First-principles data

Calculations on monoclinic NaVO2(IO3)2·H2O in P21, No. 4 with r2SCAN+rVV10 yield a volume of 12.8 Å³ per atom. As measured, it has a volume of 13.60 Å³/atom (293 K, diffraction).
Calculations on Ru2CuZn in P4mm with r²SCAN yield a volume of 13.0 Å³ per atom.
Calculations on trigonal ordered W0.5Mo0.5TeSe in P3m1, No. 156 with r2SCAN+rVV10 yield a volume of 23.0 Å³ per atom.
Calculations on orthorhombic Pd4SnTe in Cmcm, No. 63 with r²SCAN yield a volume of 17.9 Å³ per atom.
Calculations on LiAg2LaCl6 in R3 with r2SCAN+rVV10 yield a volume of 24.4 Å³ per atom.
With r2SCAN+rVV10, we obtain for monoclinic Tl2Sn3S6 in C2/m, No. 12 a volume of 25.7 Å³ per atom.
With r2SCAN+rVV10, we obtain for triclinic Li2ThSnCl8 in P-1, No. 2 a volume of 27.4 Å³ per atom.
Calculations on rhombohedral Ca2Ir3Sn in R-3m, No. 166 with r²SCAN yield a volume of 19.1 Å³ per atom.
With r²SCAN, we obtain for tetragonal CoRh5Al4 in P4/mmm, No. 123 a volume of 13.1 Å³ per atom.
Calculations on orthorhombic PdAs2 (palladium diarsenide) in Pnnm, No. 58 with r²SCAN yield a volume of 18.8 Å³ per atom. Measurements on PdAs2 (Pa-3) find a volume of 17.81 Å³/atom (diffraction).
With r²SCAN, we obtain for LaMnCuSi2 in I-4m2 a volume of 17.9 Å³ per atom.
Calculations on tetragonal La3Ga2 in P4/mbm, No. 127 with r²SCAN yield a volume of 29.9 Å³ per atom.
With r²SCAN, we obtain for tetragonal Li6NI3 in I4/m, No. 87 a volume of 21.6 Å³ per atom.
Calculations on tetragonal SrCu2Sb2 in P4/nmm, No. 129 with r²SCAN yield a volume of 22.4 Å³ per atom.
Calculations on rhombohedral Ba2MnNbS6 in R-3m, No. 166 with r²SCAN yield a volume of 23.2 Å³ per atom.
With r²SCAN, we obtain for tetragonal Sc2MgPd in P4/mmm, No. 123 a volume of 20.5 Å³ per atom.